ordered Hf0.5Ti0.5Mo [No. 123] was studied in PBEsol, where its lowest optical phonon frequency at Γ (imaginary shown as negative) equals 102.9 cm⁻¹.

K4SiGeAs4 [No. 23] was studied in PBEsol, where its bulk modulus K equals 22 GPa.

Ac2SeSBr2 [P-4m2] (+1.5% biaxial strain in the (001) plane, other dimensions held) was studied in HSE12, where its computed bandgap equals 4.17 eV.

Within PET-OMat-S (machine-learned potential), B5N4P [No. 82] is found to have a lowest optical phonon frequency at Γ (imaginary shown as negative) of 490.7 cm⁻¹, an isotropic average of the lattice thermal conductivity tensor at room temperature of 179.7 W/m·K, an in-plane (⊥ c) lattice thermal conductivity at room temperature of 177.4 W/m·K, a c-axis lattice thermal conductivity at room temperature of 184.2 W/m·K and an average lattice thermal conductivity of the isotopically pure crystal at room temperature of 205.0 W/m·K.

intermetallic CoCuAl2 [No. 225] was studied in HSE06, where its formation enthalpy equals -0.23 eV per atom.

Within HSE06, potassium yttrium bismuth sulfide (K2YBiS4) [No. 10] (+0.75% uniaxial strain along [100]) is found to have a lowest optical phonon frequency at Γ (imaginary shown as negative) of 49.05 cm⁻¹.

Within HSE06, La2AuZn3 [Pmm2] is found to have a mean atomic volume of 23.5 Å3/atom.

Within PET-OMat-S (machine-learned potential), CoW [Pm-3m] (on the lattice of CoFe) (remark: without LO-TO splitting) is found to have a top zone-centre optical mode of 186 cm⁻¹.

Within r²SCAN, yttrium zinc germanide (YZn2Ge) [No. 38] is found to have a mean atomic volume of 18.6 Å3/atom.

CuHf2As3 [P-4m2] (on the lattice of CuHf2Sb3) was studied in LDA, where its computed bandgap equals 0.00 eV.

MgCu2GeTeSe3 [No. 8] was studied in GW (G₀W₀@r2SCAN), where its computed bandgap equals 0.72 eV.

Within WC, rubidium sodium indium iodide (Rb2NaInI4) [No. 10] is found to have a computed smallest direct gap of 2.805 eV.

rhombohedral KNbO3 [R3m] was studied in HSE06, where its computed bandgap equals 3.53 eV.

Within r²SCAN, CuGeF6 [No. 2] (-1% biaxial strain in the (001) plane) is found to have a lowest optical phonon frequency at Γ (imaginary shown as negative) of 123.6 cm⁻¹.

Within HSE06+D3(BJ), rhombohedral Sb2Te3 [R-3m] (-0.8% uniaxial strain along [1-100]) is found to have a mean atomic volume of 30.2 Å3/atom. As measured, unstrained Sb2Te3 (R-3m) has a volume of 31.24 Å³/atom (diffraction).

TiNiGe [P4/nmm] was studied in r²SCAN, where its product of resistivity and electron mean free path along the c direction equals 26.89 10⁻¹⁶ Ω m².